Simulation summary

formula	space group	case	functional	remark	result	measured
FeRu2Hf3	No. 123	-	PBEsol	-	transverse speed of sound in a polycrystal 2.624 km/s; elastic Debye temperature 346.2 K	-
SnNi3	No. 139	biaxially strained by -3% in the (110) plane, cell otherwise fixed	r2SCAN	-	density of states within about 0.2 eV of the Fermi level 0.550 states/eV per atom; mean Fermi velocity 4.557 10⁵ m/s; energy relative to the unstrained cell 32.47 meV/atom; mean in-plane stress, positive in tension -14.93 GPa	-
Cd3HgSeTe3	No. 156	-	LDA	without LO-TO splitting	top optical phonon 189 cm-1	-
rutile GeO2	-	(110) plane strained biaxially by -0.75%	PBEsol	-	lowest optical phonon at the zone centre (negative if imaginary) 141.2 cm⁻¹; mean electronic relative permittivity 4.386; long-wavelength refractive index (mean over directions) 2.094	unstrained GeO2 (P42/mnm): electronic permittivity = 4.4 (along c); unstrained GeO2 (tetragonal, rutile, P42/mnm): refractive index = 2.05
AgMoFr2Cl6	No. 225	cell parameters taken from Fr2MoAgBr6	optB88-vdW	-	net moment 0.30 μB/atom	-
LiBC4P4	No. 215	-	r2SCAN	-	lowest optical phonon at the zone centre (negative if imaginary) -28.64 cm⁻¹; mean electronic relative permittivity 2.962; long-wavelength refractive index (mean over directions) 1.721; birefringence (extraordinary less ordinary index) 0.000	-
CdMg3O4	No. 65	under an applied pressure of 15 GPa	r2SCAN	-	volume 9.6 Å³/atom	-
WTaC	No. 8	-	r2SCAN	-	electron-phonon coupling constant λ 0.490; electrons' mean free path at 300 K 4.430 nm	-
AcCsSe2	No. 194	(11-20) plane strained biaxially by -0.8%	MACE-MPA-0 (machine-learned potential)	-	energy relative to the unstrained cell 0.777 meV/atom; mean in-plane stress, positive in tension -0.391 GPa	-
AlGa2PSb2	No. 156	-	LDA	-	energy of formation -0.19 eV/atom	-
Al4TeSeS2Br4	P1	-	r2SCAN+D4	-	energy of formation -1.23 eV/atom	-
Ga3Sc2La	No. 123	(001) plane strained biaxially by +0.8%	PBEsol	-	lowest optical phonon at the zone centre (negative if imaginary) 77.78 cm⁻¹	-